Simulation summary

We ran r2SCAN on the (0001) surface of Pb2ThO4 (space group R-3m) and found that its ionization energy is 4.72 eV. When ThZr2O6 (space group C2/m) is calculated with HSE06, the net magnetization is 0.00 μB per atom. When Cs2BaCaH6 (space group Fm-3m) is calculated with an estimate of Ce³⁺'s light (PBEsol ΔSCF and a learned potential's force constants), the predicted Stokes shift ΔS of the Ce³⁺ activator is 0.61 eV and the predicted full width at half maximum of each of the two Ce³⁺ emission sub-bands at 300 K is 430 meV. When Ba2BiInS5 (space group Cmc2_1) is calculated with HSE06, the calculated energy gap is 2.28 eV. Experimentally, it has a band gap of 1.55 eV (UV-vis-NIR optical absorption). We ran r2SCAN+U on Y11W12SbO48 (space group Cm) and found that its net magnetization is 0.00 μB per atom. When GdBeGe (space group P6_3/mmc) is calculated with r2SCAN, the ρ_calc is 7.16 g/cm3, the E_hull (compound itself excluded from the hull) is -76 meV/atom, the cohesive energy is 4.62 eV/atom and the electronic density of states at the Fermi level N(EF) is 0.39 per eV per atom. We ran r2SCAN on PbIn6Hf(BO3)8 (space group R-3) and found that its volume per atom is 10.9 Å³/atom. We ran r2SCAN+rVV10 on the (210) surface of Cs2TlAgCl6 (space group Fm-3m) and found that its specific surface energy is 0.33 J/m2.